Simulation summary

Calculations on Cl5KPb2 (No. 14) with hybrid DFT (HSE06) (remark: it relaxed far from the starting structure; without LO-TO splitting) yield a highest-frequency Γ mode without LO–TO splitting of 214 cm-1.
With rVV10, we obtain for chalcopyrite CuFeS2 (remark: without LO-TO splitting) a highest-frequency Γ mode without LO–TO splitting of 357 cm-1.
Calculations on KO3Ta (No. 221) with DFT (r2SCAN) (remark: without LO-TO splitting) yield a highest-frequency Γ mode without LO–TO splitting of 530 cm-1. As measured, it has a highest zone-centre phonon of 543 cm⁻¹ (powder, 300 K, infrared reflectivity).
With optB86b-vdW, we obtain for CdO (No. 225) (remark: without LO-TO splitting) a highest-frequency Γ mode without LO–TO splitting of 254 cm-1. Experiment gives it a highest zone-centre phonon of 262 cm⁻¹ (rocksalt, infrared measurements).
Calculations on chalcopyrite AgGaTe2 with PET-OMAD, harmonic, on a structure that the potential relaxed and DFT didn't (remark: without LO-TO splitting) yield a highest-frequency Γ mode without LO–TO splitting of 199 cm-1.
With vdW-DF3-opt2, we obtain for stannite-type Cu2Se4SnZn (remark: without LO-TO splitting) a highest-frequency Γ mode without LO–TO splitting of 218 cm-1. In the lab, Cu2Se4SnZn (I-4) shows a highest zone-centre phonon of 236 cm⁻¹ (powder, Raman).
With DFT (r2SCAN), we obtain for rock salt AgF (No. 225) (remark: without LO-TO splitting) a highest-frequency Γ mode without LO–TO splitting of 192 cm-1. When it is measured, the zone-centre TO phonon is 5.1 THz (NaCl structure).
Calculations on GeLi2O3 (No. 36) with SCAN (remark: without LO-TO splitting) yield a highest-frequency Γ mode without LO–TO splitting of 824 cm-1.
Calculations on beta-CSi with OFR2 (remark: without LO-TO splitting) yield a highest-frequency Γ mode without LO–TO splitting of 785 cm-1. When CSi (F-43m) is measured, the highest zone-centre phonon is 797.5 cm⁻¹ (3C (zinc blende), 292 K, FTIR reflectance).
Calculations on spinel CdCr2O4 (No. 227) with optB86b-vdW (remark: without LO-TO splitting) yield a highest-frequency Γ mode without LO–TO splitting of 657 cm-1. In the lab, it shows a highest zone-centre phonon of 647 cm⁻¹ (cubic spinel, single crystal, 290 K, Raman scattering).
Calculations on 2H-Se2W with PBE+U (remark: without LO-TO splitting) yield a highest-frequency Γ mode without LO–TO splitting of 300 cm-1. As measured, it has a highest zone-centre phonon of 310 cm⁻¹ (resonant Raman scattering).
With vdW-DF3-opt2, we obtain for zinc blende GaSb (No. 216) (remark: without LO-TO splitting) a highest-frequency Γ mode without LO–TO splitting of 213 cm-1. When GaSb (F-43m) is measured, the highest zone-centre phonon is 226 cm⁻¹ (by Raman scattering, on a bulk sample).